DFT results

Within PBEsol, Ni$_{2}$Y$_{7}$TeSe in Imm2 (-0.5% uniaxial strain along [001]) is found to have a volume of 24.4 Å3/atom.
Within HSEsol, Ga$_{2}$Cr$_{2}$SeS$_{5}$ in Cm (spins ferromagnetic) is found to have a maximum local spin moment of 3.095 μ_B.
Within SCAN, chalcopyrite MgSiAs2 in I-42d (+0.75% shear strain between [100] and [001]) is found to have a strong optical absorption onset E$_{onset}$ at 10 μm⁻¹ of 2.619 eV, a reflectivity R(λ = 589 nm) of 31.28 %, a refractive index at 589 nm of 3.538, an extinction coefficient κ (λ = 589 nm) of 0.011, a refractive index at 193 nm of 1.610 and an extinction coefficient κ (λ = 193 nm) of 2.451.
HgTi in P4/nmm was studied in WC, where its magnetic moment equals 0.15 μB/atom.
Within HSE06, Ga$_{5}$In$_{2}$PSb$_{6}$ in R3m (+1.2% uniaxial strain along [0001]) is found to have a calculated E$_{gap}$ of 0.00 eV.
When C8H16N2O8S2 (P-1) is measured, a = 5.275, b = 6.651, c = 10.44 Å (single crystal, 295 K, single-crystal X-ray diffraction, on the paper's own axes). C8H16N2O8S2 in P-1 (-1.5% uniaxial strain along [001]) was studied in HSE06+D3, where its unit-cell edge length a equals 5.263 Å, its b lattice parameter equals 6.559 Å, its c equals 10.27 Å, its mass density equals 1.703 g cm⁻³, its average nearest-neighbor distance ⟨d$_{NN}$⟩ equals 1.142 Å and its distance from sulfur to the closest atom in its first coordination shell equals 1.338 Å.
Within SevenNet-l3i5 (machine-learned potential), BaIrSiO6 in P312 is found to have a volume of 14.2 Å3/atom.
C14H16Cl2N2O6 in P-1 (-2.4% biaxial strain in the (100) plane) was studied in rVV10 (remark: doubtful), where its average electron effective mass equals 8.24 m0.